KGaOSe (Pmm2) by MACE-MPA-0 (machine-learned potential) -> lowest zone-center optical phonon frequency (negative if imaginary) 53.15 cm-1
PrOCl (P4/nmm), -1.5% biaxial strain in the (001) plane by SevenNet-0 (machine-learned potential) -> mean atomic volume 19 A^3/atom; vs measured: unstrained PrOCl (P4/nmm): volume 18.63 Å³/atom (diffraction)
ordered Ga₀.₅Al₀.₅P (P3m1) by r2SCAN meta-GGA -> volumetric mass density 3.232 g/cc, average nearest-neighbor distance ⟨dNN⟩ 2.363 angstrom, lattice constant a 3.852 angstrom, c 25.37 angstrom, average nearest-neighbor distance at the 4-coordinate P site 2.365 angstrom
fluorite-type CoSi₂, pressure: 10 GPa by LDA (VWN) -> density of states within about 0.2 eV of the Fermi energy 0.321 states/eV per atom, mean carrier speed at the Fermi energy 7.814 10⁵ m/s
CdMnCl₄, freestanding sheet by r2SCAN meta-GGA -> E_vac − E_VBM 6.9 eV
Ca2WTeO8 (I-4) by SevenNet-0 (machine-learned potential) -> mean atomic volume 14 A^3/atom
LiMnO₂ (Pmmn), (010) in-plane biaxial strain of +1.5% by r2SCAN meta-GGA -> first-shell O bond distance (max.) 2.255 angstrom, (010) out-of-plane strain -1.481 %
Co (Fm3̄m) by WC -> mean atomic volume 10 A^3/atom; vs measured: volume 11.13 Å³/atom (diffraction)
ordered Ga₀.₁₂₅Al₀.₈₇₅N (P3m1) by PET-OMAD-S (machine-learned potential) -> formation enthalpy -1.4 eV atom⁻¹
zinc-blende SnC by GGA-PBE -> mean atomic volume 16 A^3/atom
In₃GaPAs₃ (Pmm2), uniaxially strained by -0.75% along [100] by LAK -> strain energy Es 0.468 meV atom⁻¹, uniaxial stress (tension positive) -0.701 GPa
Mg4Ir10CoNiB4 (P4/m) by GGA-PBEsol -> mean atomic volume 13 A^3/atom